compound & space group & system & observed & functional & remark & result \\
\hline
Ti$_2$PBr & P$\bar{6}$m2, No. 187 & S substitutional on Br (S$_{\mathrm{Br}}$), 25% S doping & - & DFT-r2SCAN & doubtful: the average over energy may be far from the value at the Fermi level itself, and can even change the other way & electronic density of states near the Fermi level (within about 0.4 eV) 0.381 states/eV per atom \\
Li$_4$NF & I4$_1$/a, No. 88 & neutral missing F atom (V$_{\mathrm{F}}$), 24-atom host supercell & - & DFT-HSE06 & - & theoretical E$_{gap}$ (HOMO-LUMO) 0.807 eV; total magnetization of the cell 1 μB; largest atomic spin magnetic moment 0.038 μB \\
ordered Ge$_{1.5}$Si$_{0.5}$HfN$_4$ & C2, No. 5 & - & - & DFT (LDA) & doubtful: the cell and its end members may not have kept one structure & formation energy referenced to the C2 phases of Ge$_3$Si$_3$N$_8$ and Ge$_3$Hf$_3$N$_8$ 0.504 meV atom⁻¹ \\
ScZnAlO$_4$ & R3m, No. 160 & Ga substitutional on Zn (Ga$_{\mathrm{Zn}}$), 1 out of 4 & - & PET-OMat-S+D3(BJ) (machine-learned potential) & - & substitution energy E$_{sub}$ 0.5 eV \\
rock-salt ScN & Fm-3m & (110) surface, 16.0 Å film & - & r²SCAN+rVV10 & - & electron affinity χ 3.1 eV \\
InSbSe$_3$ & R3m, No. 160 & atomically thin sheet, 2-layer-thick film & - & PBE+D4 & doubtful & electron affinity χ 4.4 eV \\
Cu$_2$NF & P$\bar{4}$m2, No. 115 & - & - & DFT-PBEsol & - & electronic density of states near the Fermi level (within about 0.4 eV) 0.356 states/eV per atom \\
CoFe & Pm-3m & (110) surface, 8.0 Å film & - & DFT (LDA) & - & E$_{vac}$ − E$_F$ 4.9 eV \\
orthorhombic PtSi & - & (100) slab, 5.6 Å slab & - & DFT-r2SCAN & - & surface formation energy 1.6 J m-2 \\
Ge$_2$BiSbTe$_5$ & R3m, No. 160 & - & - & rev-vdW-DF2 & - & theoretical maximum bandgap in the neighbourhood of the Fermi energy 0.225 eV; theoretical E$_{gap}$ (HOMO-LUMO) 0.225 eV \\
alpha-cristobalite SiO$_2$ & P4$_1$2$_1$2, No. 92 & (001) slab, 8.6 Å slab & bulk SiO2 (P42/mnm): optical gap = 8.75 eV (single crystal, 290 K, optical absorption threshold) & DFT-HSE06 & - & theoretical minimum direct band gap 5.495 eV \\
YOCl & P4/nmm, No. 129 & - & - & DFT-PBE & - & theoretical band gap 4.9 eV \\
BaFe$_2$Al$_9$ & P6/mmm, No. 191 & - & - & DFT (LDA) & doubtful & electronic density of states near the Fermi level (within about 0.4 eV) 0.533 states/eV per atom \\
ordered Hf$_{0.5}$Zr$_{0.5}$C & R$\bar{3}$m, No. 166 & P substitutional on C (P$_{\mathrm{C}}$), 1 out of 14 & - & DFT-r2SCAN & - & electronic density of states near the Fermi level (within about 0.4 eV) 0.140 states/eV per atom \\
Ag & Fm-3m & - & - & BLYP & doubtful & electronic density of states near the Fermi level (within about 0.4 eV) 0.299 states/eV per atom \\
MoPt2-type VPt2 & Immm & (001) surface, 16.8 Å film & - & DFT-PBEsol & - & E$_{vac}$ − E$_F$ 5.4 eV \\
L10 PdPt & - & (110) slab, 5.8 Å slab & - & DFT-r2SCAN & - & electronic density of states near the Fermi level (within about 0.2 eV) 1.808 states/eV per atom \\
ordered Si$_{0.5}$Ge$_{0.5}$O$_2$ & P6$_3$mc, No. 186 & - & - & DFT-PBEsol & doubtful: it includes the strain energy of another functional's geometry & formation enthalpy -2.2 eV/atom \\
WTiC$_2$ & P$\bar{6}$m2, No. 187 & neutral antisite Ti on the W sublattice (Ti$_{\mathrm{W}}$), 32-atom host supercell & - & r²SCAN+SOC & - & electronic density of states near the Fermi level (within about 0.4 eV) 0.348 states/eV per atom \\
Mn$_2$CoNi & P4/mmm, No. 123 & - & - & MEAM (force field) & doubtful: it relaxed to a cell whose proportions differ from the given one's by over 8% & cell volume per atom 11 Å³ per atom \\
ordered InTe$_{0.5}$S$_{0.5}$ & - & atomically thin sheet & - & DFT (LDA) & doubtful: it includes the strain energy of another functional's geometry & formation enthalpy -0.4 eV/atom \\
TiPdSi2 & P21/m & (010) surface, 3.5 Å film & - & DFT-PBEsol & - & E$_{vac}$ − E$_F$ 4.6 eV \\
InGaAlP$_3$ & P3m1, No. 156 & (11$\bar{2}$0) slab, 6.0 Å slab & - & HSE06@PBE & - & theoretical minimum direct band gap 1.454 eV \\
ordered K$_{1.5}$Na$_{0.5}$SeO$_3$ & P$\bar{3}$, No. 147 & - & - & DFT-PBEsol & - & cell volume per atom 17 Å³ per atom \\
Mg$_3$Cd$_3$S$_3$Te$_2$Se & P31m, No. 157 & (10$\bar{1}$0) slab, 6.5 Å slab & - & RPBE & doubtful: it includes the strain energy of another functional's geometry & surface formation energy 0.3 J m-2 \\
ordered YSc$_{0.5}$In$_{0.5}$N$_2$ & R3m, No. 160 & (11$\bar{2}$0) slab, 8.4 Å slab & - & DFT (LDA) & doubtful: it includes the strain energy of another functional's geometry & surface formation energy 2.5 J m-2 \\
Ba2SnPbO6 & Fm-3m & - & - & DFT-PBEsol & - & volumetric mass density 7.734 g/cc; ⟨d$_{NN}$⟩ 2.253 Å; lattice constant a 8.426 Å; mean nearest-neighbour (NN) distance of tin for a coordination number of 6 2.060 Å; mean nearest-neighbour (NN) distance of lead for a coordination number of 6 2.154 Å \\
ordered Mg$_{0.6}$Zn$_{0.4}$O & C2/m, No. 12 & neutral missing Zn atom (V$_{\mathrm{Zn}}$), 30-atom host supercell & - & DFT-PBEsol & - & total magnetization of the cell 1.909 μB; largest atomic spin magnetic moment 0.196 μB \\
TiSiC2 & P3m1 & (11-20) surface, 9.7 Å film & - & DFT-r2SCAN & doubtful: it includes the strain energy of another functional's geometry & surface formation energy 2.0 J m-2 \\
GeTe & - & film with its surfaces parallel to the (100) planes, slab thickness of about 12 Å & - & DFT-PBEsol & - & electron affinity χ 3.8 eV \\
CoBi2Se4 & R-3m & sheet, 1 layer & - & rev-vdW-DF2 & - & E$_{vac}$ − E$_F$ 4.8 eV \\
Zr$_6$CoGa$_2$ & P$\bar{6}$2m, No. 189 & - & - & MACE-MPA-0 (machine-learned potential) & - & cell volume per atom 20 Å³ per atom \\